First-principles data

crystal; symmetry; case; theory; volume [Å³ per atom]; experimental value
NbCrMo6; P4/mmm; -; r2SCAN meta-GGA; 15.4; -
LiScPb2O6; R3; -; MACE-MPA-0 (machine-learned potential); 13.1; -
normal spinel Mg2TiO4; -; -; TPSS; 10.7; -
WC-type NbN; P-6m2; -; CHGNet 0.3.0 (machine-learned potential); 11.1; volume 10.44 Å³/atom (diffraction)
L12 FePd3; -; -1.6% uniaxial strain along [110]; PET-OMat-S (machine-learned potential); 14.6; -
wurtz-kesterite Cu2ZnSiS4; -; -; r2SCAN meta-GGA; 17.9; Cu2ZnSiS4 (Pmn21): volume 18.26 Å³/atom (296 K, diffraction)
intermetallic Zr2AgNi3In2; P-4m2, No. 115; -1.5% uniaxial strain along [001]; DFT (PBEsol); 16.0; -
lithium ytterbium gold phosphide LiYbAu2P2; P-3m1, No. 164; -; r²SCAN+rVV10; 18.0; -